DFT results

PBEsol predicts that a substitutional Se impurity at the O site (site 1 of 3) in thortveitite-type Ca₂As₂O₇ (1 in 21) (remark: doubtful: the cell's symmetry or starting geometry may have kept it from a lower structure) has a ΔE_sub of 3.6 eV. r²SCAN predicts that a neutral H interstitial in Ba2Sr7 [P-31m] (27-atom cell, Ba-rich) (remark: doubtful: the cells may be in different spin or electronic states, so their differences needn't come from the stated change) has an E_f of -2.4 eV. r2SCAN+rVV10 gives a substitutional vanadium impurity at the W site in WMoS₂Se₂ [Pmn2₁, no. 31] (1 in 4) a calculated maximum gap around the Fermi energy of 0.692 eV and a calculated energy gap between occupied and unoccupied states of 0.000 eV. In the lab, WMoS2Se2 (alloy, P63/mmc) shows an optical gap of 1.74 eV (nanostructure, UV-Vis absorbance). r²SCAN predicts that a substitutional Sb impurity at the Cu site in Cu3Au-type PtCu₃ (1 in 24) has a lattice parameter along the a axis of 3.712 Å, a ⟨dNN⟩ (dopant site, 12-fold coordination) of 2.699 Å and a relative change in mean atomic volume of 2.330 %. rev-vdW-DF2 gives LaPtGe₂(001) [Cmcm, no. 63] (6.6 Å film) an average DOS within approximately ±0.2 eV of the Fermi level of 0.796 states/eV per atom. PBEsol predicts that LaSbO₄(001) [C2/c, no. 15] (10.2 Å film) has a CBM depth below vacuum of 3.7 eV. PBEsol predicts that Ir₈Ni [Immm, no. 71] has an average DOS within approximately ±0.4 eV of the Fermi level of 1.088 states/eV per atom. PBEsol gives LaPd₂GaGe(100) [P4/nmm, no. 129] (6.5 Å film) an average DOS within approximately ±0.2 eV of the Fermi level of 0.715 states/eV per atom. LDA gives a neutral F interstitial in InGa3Se4Te2 [Cm] (30-atom cell, from the pure elements) (remark: doubtful: it includes the strain energy of another functional's geometry) an E_f of -2.4 eV. r²SCAN gives a substitutional P impurity at the C site (site 2 of 2) in Ta₄AlC₃ [P6₃/mmc, no. 194] (16.7% P) an average DOS within approximately ±0.4 eV of the Fermi level of 0.316 states/eV per atom. r²SCAN predicts that a substitutional Hf impurity at the Ag site (4-fold site) in Ag₆SiSO₈ [I4₁/amd, no. 141] (1 in 12) has a ⟨dNN⟩ (dopant site, 4-fold coordination) of 2.096 Å and a relative change in mean atomic volume of 5.800 %. HSE06 gives InAl₃As₂Sb₂ [R3m, no. 160] a heat of formation of -0.4 eV atom⁻¹.